DFT results

When the (001) surface of AmP (space group Fm-3m, cubic) (11.2 Å thick film) is calculated with LDA, the workfunction is 3.89 eV.
When Mn2AlB2 MAB phase is calculated with r²SCAN, the D(E) averaged from about 0.4 eV below to about 0.4 eV above E_F is 0.400 states/eV per atom, the spin polarization ratio near the Fermi energy is 43.06 % and the maximum local spin moment is 0.533 μB. In experiments on it, the ordered moment is 0.71 μB (for Mn, 1.6 K, neutron powder diffraction).